First-principles data

CoMnO6Sr2 in No. 123 was studied in LDA, where its density of electronic states g(E) within roughly 0.2 eV on either side of the Fermi level equals 0.638 states/eV per atom, its spin polarization around the Fermi energy equals 16.62 % and its largest atomic spin magnetic moment equals 2.194 μ_B.
Within rigid-ion Morse (force field), TiSiO4 (titanium orthosilicate) in No. 173 (under 12 GPa pressure) is found to have a V/N of 15.4 Å³/atom.
Within PBE+D3(BJ), PtS2Se2Ta in No. 164 (ε_biax = -1% in the (0001) plane) is found to have a density of electronic states g(E) within roughly 0.2 eV on either side of the Fermi level of 0.334 states/eV per atom, a strain-induced change in total energy of 2.464 meV/atom and a direction-averaged in-plane stress σip (positive for tension) of -1.972 GPa.
Within PBE+D3(BJ), HfPtSe4 in P2/m is found to have a shortest bond length from Hf to its first coordination sphere of 2.653 Å and a longest Hf bond length in the first coordination shell of 2.672 Å.
Within rigid-ion Morse (force field), BaSrTi2O6 in Pm (-0.8% biaxial strain in the (100) plane) (remark: doubtful) is found to have a strain-induced change in total energy of 1.128 meV/atom and a direction-averaged in-plane stress σip (positive for tension) of -1.845 GPa.
Ge2MgTe5Ti in No. 156 was studied in rev-vdW-DF2, where its net magnetic moment μ equals 0.03 μ_B/atom.
Within r²SCAN, AgORb in No. 139 is found to have a V/N of 24.4 Å³/atom. Experiment gives it a volume of 23.74 Å³/atom (diffraction).
Within HSE06@PBE, ordered W0.5Mo0.5S1.5Se0.5 in No. 156 (-1.5% (0001) biaxial strain, out-of-plane dimension fixed) is found to have a calculated electronic band gap of 1.21 eV.
FePt3Zr2 in No. 166 was studied in MACE-MPA-0 (machine-learned potential) (remark: without LO-TO splitting), where its ω_max(Γ) equals 277 cm^-1.
Within PBE+D3(BJ), BiGa2SbTe6 in No. 6 (under uniaxial strain of -1.5% in the [010] direction) is found to have a lattice parameter along the a axis of 7.287 Å, a b of 4.053 Å, a unit-cell edge length c of 10.08 Å, a density ρ of 7.089 g/cc, an average nearest-neighbour interatomic distance of 2.878 Å and a shortest bond length from Te to its first coordination sphere of 2.774 Å.
Within r²SCAN, rock-salt SrO in Fm-3m is found to have a ΔEf of -3.01 eV per atom. Measurements on it find a formation enthalpy of -589.1 kJ/mol (298 K).
Within GGA-PBE, LaNbSe4 in I41/a (-2% biaxial strain in the (001) plane) is found to have a strain-induced change in total energy of 5.237 meV/atom and a direction-averaged in-plane stress σip (positive for tension) of -1.400 GPa.
Within r²SCAN, PtHg2 in P4/mmm (+3% uniaxial strain along [110]) (remark: without LO-TO splitting) is found to have an ω_max(Γ) of 160 cm^-1.
Within LDA, Janus SSeSn (remark: without LO-TO splitting) is found to have an ω_max(Γ) of 310 cm^-1.
Al2GaP3 in No. 44 (at the lattice parameters of GaAl2As3) was studied in HSE06@PBE, where its calculated electronic band gap equals 2.46 eV.
Bi2Se3 (bismuth(III) selenide) in No. 62 was studied in LDA, where its V/N equals 26.4 Å³/atom. As measured, Bi2Se3 (Pnma) has a volume of 28.11 Å³/atom (diffraction).